compound	space group	case	theory	remark	result	expt.
trigonal Mo2C	P-3m1	-	r2SCAN	-	shear modulus μ 151 GPa; Young modulus 385 GPa	Mo2C (Pbcn): shear modulus 139 GPa (ultrasonic pulse-echo); Mo2C (β, hexagonal, P63/mmc): Young's modulus 540 GPa
triclinic P4S16	P-1	-	r2SCAN+D4	-	electron band mass 3.63 m_e	-
monoclinic NiFe2F6	C2/m	element: Fe	r2SCAN+U+V (U and V by linear response)	-	maximum local magnetic moment (r2SCAN+U+V) 3.48 μB	-
tetragonal Ca3Mn3SnGe2	P4/nmm	-	r2SCAN+rVV10	-	average volume per atom 22.3 Å^3/atom	-
ZrIBr	P21/m	-	HSEsol	-	calculated Eg^dir 1.00 eV; density ρ 5.41 g/cc; formation energy with respect to competing phases 18 meV/atom	-
triclinic Ca2La3Fe3O12	P1	-	r2SCAN	-	largest atom-resolved magnetic moment 3.68 μB; μ0M 0.00 T; energy of the lowest non-ferromagnetic order relative to the ferromagnetic state -117 meV per magnetic atom	-
monoclinic TiNbS2	P21/m	-	r2SCAN	-	formation enthalpy -1.36 eV atom⁻¹	-
tetragonal CaGa2Se4	I-4	-	rev-vdW-DF2	-	average volume per atom 26.1 Å^3/atom	CaGa2Se4 (Fddd): volume 25.00 Å³/atom (diffraction)
tetragonal Ba2PbCeO6	I4/m	-	r2SCAN	-	formation enthalpy -2.69 eV atom⁻¹	-
Nb2V4O13	Cm	-	r2SCAN	-	largest atom-resolved magnetic moment 1.00 μB; μ0M 0.20 T; modulus of the electron spin polarization P(EF) 100 %; energy of the lowest non-ferromagnetic order relative to the ferromagnetic state 0.0 meV per magnetic atom	-
cubic LiCuS	F-43m	-	HSEsol	-	net spin moment 0.00 Bohr magnetons per atom	-
triclinic Re3S3ICl2	P-1	-	PBE	-	net spin moment 0.00 Bohr magnetons per atom	-
cubic AgIrTe2	Fd-3m	-	r2SCAN	-	density ρ 10.00 g/cc; formation energy with respect to competing phases 189 meV/atom; cohesive energy 3.70 eV atom⁻¹; N(EF) 0.41 per eV per atom	-
rhombohedral PbMn4O5	R-3m	-	r2SCAN+U	-	average volume per atom 12.1 Å^3/atom	-
trigonal LaCuZnAs2	P3m1	-	r2SCAN+rVV10	-	calculated E_gap 0.24 eV	-
BaRh3As2	P6/mmm	-	r2SCAN	-	formation enthalpy -0.69 eV atom⁻¹	-
Na3GdBr6	P21/c	-	r2SCAN+rVV10	-	density ρ 4.05 g/cc; formation energy with respect to competing phases 19 meV/atom; cohesive energy 3.57 eV atom⁻¹	-
YCrF6	R-3	-	r2SCAN	-	formation enthalpy -3.75 eV atom⁻¹	-
Rh2S3	R-3c	-	r2SCAN	-	density ρ 6.14 g/cc; formation energy with respect to competing phases -23 meV/atom; cohesive energy 4.58 eV atom⁻¹	Rh2S3 (Pbcn): density 6.4 g/cm³ (298 K), cohesive energy 4.61 eV per atom
monoclinic Mn2TaAs2F3	C2	-	a study of an altermagnet's splitting in HSE06 (with r2SCAN+rVV10's k-mesh correction)	from a coarse k-mesh	mean AM spin splitting at the HSE06 level 0.020 eV	-
trigonal MnNbCl6	P312	-	r2SCAN+U+rVV10	-	density ρ 3.01 g/cc; formation energy with respect to competing phases 42 meV/atom	-
Ca3UO6	R-3	-	r2SCAN	-	formation enthalpy -3.42 eV atom⁻¹	Ca3UO6 (phase not stated): formation enthalpy -3305.4 kJ/mol (298.15 K, solution calorimetry)
trigonal Fr2HfCl6	P-3m1	-	HSEsol	-	average volume per atom 31.4 Å^3/atom	-
tetragonal BaMgS2	I-42d	-	HSEsol	-	calculated E_gap 3.76 eV	-